- L10 NiPt(110) slab (space group No. 123), 3.8 Å film: PBE WF 5.39 eV
- Zn₈S₅Se₃ (space group No. 156): MACE-MPA-0 (machine-learned potential) compression modulus 64 GPa
- ZnO (space group F-43m), (110) surface, 6.4 Å film: TPSS E_vac − E_VBM 5.84 eV; vs observed: ZnO (P63mc): ionisation energy 7.4 eV
- PbSe (lead(II) selenide) (space group No. 63), Bi_Se, 1 in 12: PBEsol theoretical largest gap near EF 0.247 eV, theoretical HOMO-LUMO gap 0.000 eV; vs observed: undoped PbSe (Fm-3m): band gap 0.27 eV (powder, diffuse reflectance)
- TiWSi₄(010) slab (space group No. 38), 10.0 Å film: r2SCAN electronic DOS in a window of about ±0.2 eV centered on the Fermi energy 0.524 states/eV per atom
- Nb₂WMoS₈ (space group No. 25), In_Nb (site 2 of 2), 1 in 4: optB88-vdW (remark: doubtful: the cells may differ in a second way, such as a distortion that only some of them made, so their differences needn't come from the stated change) electronic DOS in a window of about ±0.4 eV centered on the Fermi energy 0.296 states/eV per atom
- PtPdSi (space group No. 216), Au_Pd, 1 in 8: TPSS (remark: doubtful: it includes the strain energy of another functional's geometry) substitution energy 1.35 eV
- Lu₂LaIn₅Ga₄ (space group No. 25), neutral v_In (site 2 of 5), 24-atom cell: revPBE electronic DOS in a window of about ±0.4 eV centered on the Fermi energy 0.434 states/eV per atom
- HfGeO4 (space group Cmmm), neutral Hf vacancy, 24-atom cell: vdW-DF2 (remark: doubtful: the moment doesn't fit the electron count, so bands are partly filled on this k-mesh) theoretical largest gap near EF 1.399 eV, theoretical HOMO-LUMO gap 0.000 eV
- HfTiO4 (space group I-4m2), (100) surface, 5.8 Å film: HSEsol E_vac − E_VBM 7.73 eV
- Ge₂Si₂C (space group No. 160), Ga_Si (site 1 of 4), 8.33% Ga: GFN1-xTB (tight binding) electronic DOS in a window of about ±0.4 eV centered on the Fermi energy 0.228 states/eV per atom
- Pt₆Si₂Ge (space group No. 174): LDA (remark: doubtful: it includes the strain energy of another functional's geometry) ΔH_mix relative to Pt₂Si (P6̄2m) and Pt₂Ge (P6̄2m) -8.299 meV atom⁻¹
- Mo₂Pt₃Pd(110) slab (space group No. 25), 4.5 Å film: PBE theoretical energy band gap 0.00 eV
- NaC (space group I41/acd), (110) surface, 11.9 Å film: LAK E_vac − E_VBM 5.23 eV
- BN (boron nitride) (space group No. 187), nanosheet, 2 layers: r2SCAN+rVV10 (remark: doubtful) EA 1.05 eV; vs observed: BN (cubic, F-43m): electron affinity -0.3 eV
- GeSi₄C₄Sn (space group No. 156): LDA electronic DOS in a window of about ±0.4 eV centered on the Fermi energy 0.134 states/eV per atom
- Ni3Te2 (space group P21/m), (010) surface, 11.5 Å film: r2SCAN theoretical energy band gap 0.00 eV
- CrFeRh₂(110) slab (space group No. 47), 4.2 Å film: r2SCAN+rVV10 electronic DOS in a window of about ±0.2 eV centered on the Fermi energy 1.067 states/eV per atom, spin polarization P close to the Fermi level 17.78 %, maximum local spin moment 3.293 μ_B
- t-barium tetrafluorostannate, Bi_Sn, 1 in 4: PBE+D3(BJ) a 4.429 angstrom, c-axis lattice parameter 10.48 angstrom, average distance from the impurity site to the 5 nearest atoms 2.334 angstrom, relative change in volume per atom -2.678 %
- AgPb₄O₄Cl (space group No. 85): rev-vdW-DF2 a 8.252 angstrom, c-axis lattice parameter 6.301 angstrom, ρ 8.019 g/cm3, avg. NN distance rNN 2.296 angstrom, mean interlayer d-spacing 6.301 angstrom; vs observed: a = 8.197, c = 6.257 Å (diffraction)
- Cd₄Te₃Se (space group No. 215): MACE-MPA-0 (machine-learned potential) polycrystalline shear modulus in the Voigt-Reuss-Hill approximation 11.86 GPa, E_VRH 31.88 GPa, ΔH_mix relative to CdTe (F4̄3m) and CdSe (F4̄3m) 10.94 meV atom⁻¹, isotropic Poisson ratio (VRH) 0.344, vL (polycrystal) 3.041 km s⁻¹, speed of sound (shear waves, polycrystal) 1.482 km s⁻¹
- hexagonal cesium magnesium trichloride (space group No. 194), Rb_Cs, 1 in 6: PBE theoretical largest gap near EF 5.075 eV, theoretical HOMO-LUMO gap 5.075 eV; vs observed: undoped CsMgCl3 (P63/mmc): band gap 8.5 eV
- LiAg2 (space group P2/m): LDA electronic DOS in a window of about ±0.2 eV centered on the Fermi energy 0.249 states/eV per atom
- Mg2CdZnO4 (space group P4/mmm), neutral F interstitial, 32-atom cell: r2SCAN (remark: doubtful) total magnetic moment per cell 0.360 μ_B, maximum local spin moment 0.150 μ_B